formula; space group; system; experiment; method; remark; result
Cu2SnSiO6; Pmm2, #25; +1.5% [100]/[010] shear strain; -; PET-OMat-S (machine-learned potential); "not the ground state; without LO-TO splitting"; highest zone-center phonon frequency 893 cm⁻¹
YTaGe; P4/nmm, #129; -; -; HSE06 hybrid DFT; without LO-TO splitting; highest zone-center phonon frequency 213 cm⁻¹
HfNb3PdIn; P1, #1; -; -; r2SCAN meta-GGA; -; volume 18 Å³ per atom
Pt5Ag4; I4/mmm, #139; -; -; DFT (PBEsol); -; "density of states within about 0.4 eV of the Fermi level 0.774 states/eV per atom; highest zone-centre vibration of the computed cell 188.7 cm⁻¹"
KBr2Cl; R-3m; -; -; AFQMC; -; cohesive energy 2.128 eV/atom
Y2ZrP3; I4/mmm, #139; -1% biaxial strain parallel to (001); -; HSE06 hybrid DFT; -; theoretical band gap 0.0 eV
K2CuBi; Cmcm; -; -; r2SCAN meta-GGA; -; "density 4.273 g/cm³; mean distance to the nearest neighbour 3.086 Å; lattice constant a 10.73 Å; lattice constant b 7.965 Å; lattice constant c 6.380 Å; mean distance from the K site to its 15 nearest neighbours 3.906 Å"
HfZr2TiN4; Cmmm, #65; -; -; r2SCAN meta-GGA; -; "density 8.470 g/cm³; mean distance to the nearest neighbour 2.245 Å"
BaSrAuP; F-43m, #216; -; -; DFT (PBEsol); -; volume 27 Å³ per atom
zincblende InSb; -; -; volume = 33.98 Å³/atom (diffraction); MS2; -; volume 35 Å³ per atom
Cr2MoVN4; P3m1; -; -; HSE06 hybrid DFT; -; bulk modulus 370 GPa
La2MoWN6; Pm, #6; -; -; WC; doubtful: the cell and its end members may not have kept one structure; energy of mixing from LaWN3 and LaMoN3 in the Pmc21 structure 1.943 meV/atom